Compound & Space group & Theory & Volume [Å3/atom] & expt. \\
\hline
α-PbO2-type MnF$_{2}$ & - & r2SCAN+U & 12.9 & MnF2 (P42/mnm): volume 13.11 Å³/atom (diffraction) \\
InSrK$_{2}$As$_{2}$ & Pmc2$_{1}$ & r2SCAN+rVV10 & 30.2 & - \\
In$_{2}$ZnMgLa & I-4m2 & DFT-r2SCAN & 24.7 & - \\
Rb3AgNp2S6 & C2/m & r2SCAN+rVV10 & 27.0 & - \\
Fe$_{4}$Ca$_{3}$P$_{4}$ & I-43m & DFT-r2SCAN & 16.6 & - \\
ScLi$_{2}$Cs$_{3}$Br$_{8}$ & P-3m1 & r2SCAN+rVV10 & 34.8 & - \\
AlWV$_{4}$ & Cmmm & DFT-r2SCAN & 14.1 & - \\
SbAsO$_{4}$ & C2/c & DFT-r2SCAN & 12.4 & SbAsO4 (P21/m): volume 14.65 Å³/atom (diffraction) \\